Computed values

Task: estimate the PBE result for monoclinic Gd3Mg2Na3S8 in C2, #5.
Answer: atomic volume 21.8 A^3/atom

Q: What does PBE give for rhombohedral B3LuO6 in R3, #146?
A: The atomic volume is 8.2 A^3/atom.

Task: estimate the r2SCAN result for K3Ta(O2)4 in I-42m.
Answer: atomic volume 15.0 A^3/atom

Task: estimate the r²SCAN+rVV10 result for orthorhombic ClInLa2Te4 in Pbam, #55.
Answer: atomic volume 29.8 A^3/atom

Task: estimate the PBE result for monoclinic AlB2O6Y in C2/c, #15.
Answer: atomic volume 8.8 A^3/atom

Task: estimate the r²SCAN+rVV10 result for K2ZnAc2S5 in P3m1.
Answer: atomic volume 28.5 A^3/atom

Task: estimate the r²SCAN+rVV10 result for Sr2BiO3I in P21/m.
Answer: atomic volume 23.3 A^3/atom

Q: What does r2SCAN give for rhombohedral In2Ni3 in R-3m, #166?
A: The atomic volume is 15.1 A^3/atom.

In the lab, Mn(OH)2 (P-3m1) shows a volume of 8.20 Å³/atom (300 K, diffraction).
Task: estimate the r²SCAN+U+rVV10 result for brucite-type manganese dihydroxide.
Answer: atomic volume 8.7 A^3/atom

Q: What does r2SCAN give for monoclinic Ba2O7SrZr2 in Cc, #9?
A: The atomic volume is 15.7 A^3/atom.

Q: What does r2SCAN give for orthorhombic AuPt5Y2 in Pbam, #55?
A: The atomic volume is 17.5 A^3/atom.

Q: What does PBE give for hexagonal Os3Si2Y in P6/mmm, #191?
A: The atomic volume is 16.4 A^3/atom.

Task: estimate the r²SCAN+rVV10 result for cubic Br6Cs2CuRh in Fm-3m, #225.
Answer: atomic volume 27.9 A^3/atom

Q: What does r²SCAN+rVV10 give for tetragonal BrClFr5I3 in P4mm, #99?
A: The atomic volume is 44.7 A^3/atom.

When Mg4Nb2O9 (P-3c1) is measured, the volume is 10.79 Å³/atom (diffraction).
Q: What does HSE06 give for corundum-type Mg4Nb2O9?
A: The atomic volume is 10.7 A^3/atom.

Task: estimate the r2SCAN result for cubic Mg3NP in Pm-3m, #221.
Answer: atomic volume 14.4 A^3/atom

Task: estimate the r²SCAN+U result for orthorhombic CrF6Sc in Imma, #74.
Answer: atomic volume 18.2 A^3/atom

Task: estimate the r2SCAN result for hexagonal Au7Ni2P in P63/mmc, #194.
Answer: atomic volume 15.9 A^3/atom

Q: What does r²SCAN+U give for orthorhombic AsCr4O16Sb3 in Immm, #71?
A: The atomic volume is 10.5 A^3/atom.

Task: estimate the r²SCAN+U+rVV10 result for monoclinic Cl7Co2W in P2/c, #13.
Answer: atomic volume 26.2 A^3/atom

Q: What does PBE give for orthorhombic CaZn in Cmcm, #63?
A: The atomic volume is 26.6 A^3/atom.

Task: estimate the r²SCAN+rVV10 result for triclinic tantalum(V) iodide (TaI5) in P-1, #2.
Answer: atomic volume 38.9 A^3/atom

Task: estimate the r²SCAN+U+rVV10 result for orthorhombic KMn2NaO4 in Pmmn, #59.
Answer: atomic volume 11.8 A^3/atom

Task: estimate the r²SCANh result for NaTaN2 in R-3m.
Answer: atomic volume 11.8 A^3/atom

Task: estimate the r2SCAN result for tetragonal B2Ce3Co2N3 in I4/mmm, #139.
Answer: atomic volume 12.8 A^3/atom

Q: What does r2SCAN give for rhombohedral CuKS4Ti2 in R-3m, #166 (no spin)?
A: The atomic volume is 17.7 A^3/atom.

Task: estimate the r²SCAN+rVV10 result for KCaOs4P4 in P4/mmm.
Answer: atomic volume 18.0 A^3/atom

Q: What does r2SCAN give for monoclinic Na6O10Ru3 in C2, #5?
A: The atomic volume is 12.1 A^3/atom.

Q: What does r²SCAN+U give for tetragonal Ba4Fe3O8 in I4/mmm, #139?
A: The atomic volume is 15.7 A^3/atom.

Task: estimate the r2SCAN result for hexagonal O2S2Sc2Zr in P63/mmc, #194.
Answer: atomic volume 14.8 A^3/atom

Task: estimate the PBE result for rhombohedral BeCa2N5 in R-3m, #166.
Answer: atomic volume 16.1 A^3/atom

Task: estimate the r2SCAN result for monoclinic ordered Rb0.5Na1.5O in P21/m, #11.
Answer: atomic volume 15.6 A^3/atom